Computed values

Calculations on the yttrium phosphide YP₂ (No. 191) with rSCAN yield a volume of 19 Å³/atom.
Calculations on the hafnium zirconium niobium sulfide Hf₂ZrNbS₈ (No. 111) (5 GPa) with MACE-MPA-0 (machine-learned potential) yield a volume of 20 Å³/atom.
With DFT (PBE), we obtain for the cesium cadmium zinc bromide Cs₆CdZnBr₁₀ (No. 121) ((001) in-plane biaxial strain of +2%) a volume of 44 Å³/atom.
With Stillinger-Weber (force field), we obtain for Cd3HgS4 (P3m1) (-2% uniaxial strain along [11-20]) a volume of 25 Å³/atom.
With r2SCAN+D3(BJ), we obtain for NbNBr (No. 31) a volume of 21 Å³/atom.
With PET-OMAD-S (machine-learned potential), we obtain for the zinc vanadium nitride Zn₃VN₃ (No. 194) a volume of 12 Å³/atom.
Calculations on zinc-blende BiGa with DFT (PBE) yield a volume of 33 Å³/atom.
Calculations on TiSiO₄ (No. 82) with DFT (PBE) yield a volume of 21 Å³/atom.
With EAM (force field), we obtain for FePtPdNi (Pmmm) a volume of 13 Å³/atom.
Calculations on the magnesium mercury zinc telluride MgHgZnTe₃ (No. 156) with DFT (PBEsol) yield a volume of 25 Å³/atom.
With optB88-vdW, we obtain for rock-salt HfN (Fm-3m) a volume of 12 Å³/atom. As measured, it has a volume of 11.53 Å³/atom (diffraction).
With MACE-MPA-0 (machine-learned potential), we obtain for La3YO6 (Pm) a volume of 16 Å³/atom.
With DFT (PBEsol), we obtain for rock-salt YS (No. 225) a volume of 20 Å³/atom. Experiment gives it a volume of 20.65 Å³/atom (diffraction).
Calculations on Sr2TiSnO6 (P4/mmm) with r2SCAN meta-GGA yield a volume of 13 Å³/atom.
With DFT (PBEsol), we obtain for the cesium copper oxide Cs₃CuO (No. 194) (under uniaxial strain of -1% in the [11̄00] direction) a volume of 36 Å³/atom.
Calculations on GaAlP2 (P3m1) with DFT (PBEsol) yield a volume of 20 Å³/atom.
With MACE-MPA-0 (machine-learned potential), we obtain for Ga₃InN₃Sb (No. 25) a volume of 16 Å³/atom.
With SevenNet-0 (machine-learned potential), we obtain for CsCl-type RuSi (Pm-3m) a volume of 13 Å³/atom.
Calculations on the lutetium scandium nitride LuSc₂N₃ (No. 164) with DFT (PBEsol) yield a volume of 12 Å³/atom.
Calculations on the lithium bismuth niobium oxide Li₂BiNbO₆ (No. 83) (4 GPa) with DFT (PBEsol) yield a volume of 12 Å³/atom.
With DFT (PBEsol), we obtain for corundum-type In2O3 (R-3c) a volume of 13 Å³/atom. As measured, it has a volume of 12.61 Å³/atom (diffraction).
Calculations on the silver manganese osmium oxide AgMnOsO₄ (No. 91) with PBE+U yield a volume of 13 Å³/atom.
With DFT (PBEsol), we obtain for the rubidium copper titanium nitride RbCuTiN₂ (No. 115) (under uniaxial strain of +0.75% in the [001] direction) a volume of 16 Å³/atom.
With DFT (PBE), we obtain for B32 AlLi ((111) in-plane biaxial strain of -2%) a volume of 16 Å³/atom.
Calculations on GaTlPAs (No. 25) (under uniaxial strain of +2% in the [001] direction) with DFT (PBEsol) yield a volume of 25 Å³/atom.
Calculations on the iridium nickel silicide IrNiSi₂ (No. 31) with r2SCAN meta-GGA yield a volume of 13 Å³/atom.
With DFT-LDA, we obtain for Hf2Ag (I4/mmm) (+3% biaxial strain in the (001) plane) a volume of 20 Å³/atom.
Calculations on Ga₂SeS (No. 164) with PET-MAD-S 1.6+D3(BJ) (machine-learned potential) yield a volume of 23 Å³/atom.
Calculations on Sn3C5 (P-43m) with PET-OMAD-S (machine-learned potential) yield a volume of 13 Å³/atom.
Calculations on the zirconium titanium nitride ZrTi₂N₃ (No. 71) with DFT (PBE) yield a volume of 11 Å³/atom.
Calculations on the holmium cobalt boride Ho₅Co₂₁B₄ (No. 191) with DFT (PBE) yield a volume of 13 Å³/atom.
With DFT (PBE), we obtain for the nickel silicide NiSi₂ (No. 225) ((111) in-plane biaxial strain of +1.5%) a volume of 14 Å³/atom. In the lab, unstrained NiSi2 (Fm-3m) shows a volume of 13.17 Å³/atom (diffraction).